Simulation summary

BaPbF6 (R-3m) by MACE-MPA-0 (machine-learned potential) (remark: without LO-TO splitting) -> ω_max(Γ) 489 1/cm
3R-WS2 (R3m), -2.4% uniaxial strain along [1-100], other dimensions held by r2SCAN+D3(BJ) -> elastic strain energy 8.784 meV/atom, uniaxial stress σ (positive in tension) -6.696 GPa
SnBr4 (tin bromide) (I-42m) by HSE06+D3 -> V/N 41.1 Å^3/atom [observed: SnBr4 (P21/c): volume = 38.96 Å³/atom (diffraction)]
MnGa2 (P6/mmm) by r2SCAN -> heat of formation 0.00 eV/atom
baddeleyite-type NOTa by HSE06 -> theoretical Eg^dir 3.350 eV [observed: smallest direct gap = 2.67 eV (powder, optical)]
Pd2B (Pnnm), -1.2% biaxial strain in the (100) plane by r2SCAN-L -> density of states N(E) averaged over approximately EF ± 0.2 eV 0.280 states/eV per atom, elastic strain energy 1.824 meV/atom, average in-plane stress (σxx + σyy)/2 (tensile > 0) -1.851 GPa
ScTiN (scandium titanium nitride) (P3m1), using the ScZrN cell parameters by PBEsol -> density of states N(E) averaged over approximately EF ± 0.2 eV 0.837 states/eV per atom, average band velocity magnitude at EF 2.280 10⁵ m/s, Drude plasma energy ħω_p averaged over directions 2.910 eV, bare in-plane plasma frequency ωp,ab 3.057 eV, intraband plasma energy for polarisation parallel to the c axis 2.592 eV, product of resistivity and electron mean free path, averaged over directions 16.61 10⁻¹⁶ Ω m²
ordered Cd0.4Zn0.6S0.4Te0.6 (R3m), at 1.5 GPa by DD-r2SCANH -> theoretical Eg^dir 1.242 eV
AsB3N2 (P3m1) by HSE06 (remark: doubtful: it includes the strain energy of another functional's geometry) -> heat of formation -0.18 eV/atom
Pb2GeSn (R-3m) by PBEsol -> a 4.605 Å, c lattice constant 45.52 Å, volumetric mass density 7.218 g/cm³, mean nearest-neighbour (NN) spacing 2.751 Å
MoAsP (C2/m) by r2SCAN (remark: without LO-TO splitting) -> ω_max(Γ) 348 1/cm
Hg3MgZn3Se7 (mercury magnesium zinc selenide) (P1) by PBEsol -> vL (polycrystal) 3.566 km/s, speed of sound (shear waves, polycrystal) 1.737 km/s, Debye temperature from elastic constants 197.6 K